Simulation summary

Task: estimate the GGA-PBE result for ordered Rb₀.₅K₀.₅MgF₃ (space group Fm3̄m, no. 225).
Answer: Poisson's ratio (Hill average) 0.236, longitudinal speed of sound in a polycrystal 5.915 km/s, transverse speed of sound in a polycrystal 3.478 km/s and elastic Debye temperature 479.6 K

Task: estimate the vdW-DF-cx result for Mg2SnSiO6 (space group Cm).
Answer: mean electron effective mass 0.32 electron masses

Q: What does WC give for LaBiAl₂O₆ (space group R32, no. 155) ([11̄00], [0001] shear strain component = +3.38%) (remark: doubtful: the cells may differ in a second way, such as a distortion that only some of them made, so their differences needn't come from the stated change)?
A: The mean electron effective mass is 0.32 electron masses.

Q: What does GGA-PBEsol give for VGeSi (space group Fdd2) (+1.5% uniaxial strain along [100])?
A: The volume is 13.6 Å³ per atom.

Q: What does r²SCAN give for NaLiNb2O6 (space group R3)?
A: The lattice constant a is 5.327 Å, the lattice constant c is 13.87 Å, the density is 4.555 g/cm³, the mean distance to the nearest neighbour is 1.951 Å, the shortest distance from Na to its first shell of neighbours is 2.278 Å and the longest distance from Na to its first shell of neighbours is 2.464 Å.

Task: estimate the r²SCAN result for SrPbCrNbO₆ (space group F4̄3m, no. 216).
Answer: largest spin moment on one atom 2.729 μB

Task: estimate the GGA-PBEsol result for In2PSb (space group P4/mmm) (on the lattice of In2AsSb).
Answer: calculated band gap 0.00 eV

Q: What does DFT-LDA give for Pb2TiMnO6 (space group P4/mmm)?
A: The density of states within about 0.2 eV of the Fermi level is 0.176 states/eV per atom, the spin polarisation near the Fermi level is 96.58 % and the largest spin moment on one atom is 2.656 μB.

Task: estimate the r²SCAN result for LaYNb2O8 (space group P2) (+0.75% biaxial strain in the (100) plane).
Answer: hole mass (harmonic mean over directions) 1.978 m_e, energy relative to the unstrained cell 0.952 meV/atom and mean in-plane stress, positive in tension 1.828 GPa

Q: What does PW91 give for Hf4Pt7Ge6 (space group Im-3m)?
A: The calculated band gap is 0.00 eV.

Q: What does GFN1-xTB (tight binding) give for B₄N₃P (space group P6̄m2, no. 187) (remark: doubtful: it relaxed to a cell whose proportions differ from the given one's by over 8%)?
A: The calculated band gap is 0.00 eV.

Task: estimate the GGA-PBE result for a sheet of WSSe (-2% biaxial strain in its plane) (remark: doubtful).
Answer: electron affinity 3.26 eV

Task: estimate the GW (G0W0@PBE) result for MoSeTe (space group P3̄m1, no. 164) ((0001) plane strained biaxially by +3%) (remark: doubtful).
Answer: calculated smallest direct gap 1.363 eV

Task: estimate the GGA-PBEsol result for LaCuOS (space group P4/nmm, no. 129) ([110] axis strained uniaxially by -3%).
Answer: static dielectric constant 19.9

Q: What does GGA-PBEsol give for Sn2Si2CGe3 (space group R3m) (-1% biaxial strain in the (0001) plane)?
A: The volume is 21.1 Å³ per atom.

Task: estimate the PBE+D3(BJ) result for a sheet of BiSb₃Se₃Te₃ (+1% in-plane uniaxial strain perpendicular to the shortest lattice vector) (remark: doubtful).
Answer: electron affinity 4.80 eV

Q: What does r2SCAN+rVV10 give for TiAl (space group P2/m, no. 10)?
A: The density of states within about 0.2 eV of the Fermi level is 0.653 states/eV per atom.

Q: What does GGA-PBE give for NbN (space group Fm-3m)?
A: The density of states within about 0.2 eV of the Fermi level is 0.463 states/eV per atom and the mean Fermi velocity is 8.386 10⁵ m/s.

Task: estimate the PBEsol+D3(BJ) result for ordered W₀.₅Mo₀.₅S₂ (space group P6̄m2, no. 187).
Answer: lowest optical phonon at the zone centre (negative if imaginary) 42.16 cm⁻¹, mean electronic relative permittivity 12.99 and long-wavelength refractive index (mean over directions) 3.604

Task: estimate the vdW-DF-cx result for ordered HfSe₁.₄Te₀.₆ (space group P3m1, no. 156) ([112̄0], [0001] shear strain component = +2.25%).
Answer: density of states within about 0.4 eV of the Fermi level 0.176 states/eV per atom

Task: estimate the GGA-PBEsol result for ordered LiGa₀.₅Al₀.₅O₂ (space group Pc, no. 7) ((001) plane strained biaxially by +1%).
Answer: lattice constant a 5.004 Å, lattice constant b 6.394 Å, lattice constant c 5.296 Å, density 3.421 g/cm³, mean distance to the nearest neighbour 1.847 Å and shortest distance from O to its first shell of neighbours 1.775 Å

Task: estimate the PW91 result for Na₃ScF₆ (space group P2₁/c, no. 14) ((001) plane strained biaxially by -2%).
Answer: calculated band gap 7.19 eV

Task: estimate the r²SCAN result for K₂AgFeF₆ (space group Fm3̄m, no. 225) ([111] axis strained uniaxially by +2%) (remark: not the ground state).
Answer: net magnetic moment 0.50 μB per atom

Task: estimate the GGA-PBEsol result for AlTiCN (space group P4/mmm, no. 123) (at the lattice parameters of VTiCN).
Answer: density of states within about 0.2 eV of the Fermi level 0.060 states/eV per atom

Q: What does HSE give for LaAlO₃ (space group P3m1, no. 156)?
A: The calculated band gap is 3.87 eV.
Experiment gives LaAlO3 (perovskite, R-3c) a band gap of 5.6 eV.

Task: estimate the GGA-PBEsol result for PbGeI₄ (space group C2/m, no. 12).
Answer: mean electron effective mass 0.44 electron masses

Task: estimate the HSE06@PBE result for Hf₂SeSF₄ (space group P4/mmm, no. 123).
Answer: calculated smallest direct gap 2.285 eV

Q: What does WC give for ordered Cd₀.₅Zn₀.₅Te (space group Pmn2₁, no. 31)?
A: The calculated smallest direct gap is 0.802 eV.

Q: What does GGA-PBEsol give for ordered Sn₀.₅Ge₀.₅Se₀.₇₅Te₀.₂₅ (space group P4/mmm, no. 123)?
A: The calculated band gap is 0.00 eV.

Task: estimate the PET-OMAD-S (machine-learned potential) result for C (space group Ia3̄, no. 206).
Answer: volume 5.5 Å³ per atom
Experimentally, C (Fd-3m) has a volume of 5.67 Å³/atom (293 K, diffraction).

Task: estimate the GLLB-SC result for Sn₃SiGe₅C₉ (space group P31m, no. 157) ((0001) plane strained biaxially by -1%).
Answer: mean electron effective mass 0.33 electron masses

Q: What does revPBE give for ordered Ta₀.₅Nb₀.₅P (space group P6̄m2, no. 187) ((0001) plane strained biaxially by +0.75%) (remark: doubtful)?
A: The density of states within about 0.2 eV of the Fermi level is 0.181 states/eV per atom.